Computed values

Within r2SCAN, MnFe4CoSi2 (Pmm2) is found to have a volume of 11.1 Å³ per atom.
orthorhombic KNaTe₃ (Pmmn, orthorhombic) was studied in r2SCAN+rVV10, where its volume equals 33.1 Å³ per atom.
Within r2SCAN+rVV10, tetragonal Mg₂PdIn₂ (P4/mmm, tetragonal) is found to have a volume of 20.1 Å³ per atom.
Si7PH7 (P1) was studied in r2SCAN+rVV10, where its volume equals 15.1 Å³ per atom.
monoclinic LiSH (Cc, monoclinic) was studied in r2SCAN+rVV10, where its volume equals 15.3 Å³ per atom. Experimentally, LiSH (Ama2) has a volume of 15.90 Å³/atom (diffraction).
orthorhombic Li₂PbSnTe₃ (Pnma, orthorhombic) was studied in r2SCAN+rVV10, where its volume equals 29.9 Å³ per atom.
orthorhombic ThRuC₂ (Amm2, orthorhombic) was studied in r2SCAN, where its volume equals 14.5 Å³ per atom.
tetragonal BaMgSnSe₄ (I4̄, tetragonal) was studied in r2SCAN+rVV10, where its volume equals 30.9 Å³ per atom.
Within r2SCAN, trigonal NiHfSe₂ (P3m1, trigonal) is found to have a volume of 19.3 Å³ per atom.
Within r2SCAN, tetragonal BaSr₃Ti₄O₁₂ (P4/mmm, tetragonal) is found to have a volume of 12.1 Å³ per atom.
tetragonal Ti₃Mo₂Si₃C (P4/mmm, tetragonal) was studied in r2SCAN, where its volume equals 13.8 Å³ per atom.
CsCl-type MgRh (Pm3̄m, cubic) was studied in r2SCAN, where its volume equals 14.7 Å³ per atom. Experiment gives it a volume of 14.88 Å³/atom (diffraction).
LiAlC (P63mc) was studied in r2SCAN, where its volume equals 9.8 Å³ per atom.
Within r2SCAN, Li4PdH4 (R-3m) is found to have a volume of 10.2 Å³ per atom.
Within r2SCAN, orthorhombic CdAlSbTe (Pca2₁, orthorhombic) is found to have a volume of 32.0 Å³ per atom.
Within r2SCAN+rVV10, orthorhombic CuSe (Pmmn, orthorhombic) is found to have a volume of 18.2 Å³ per atom. When CuSe (P63/mmc) is measured, the volume is 19.31 Å³/atom (diffraction).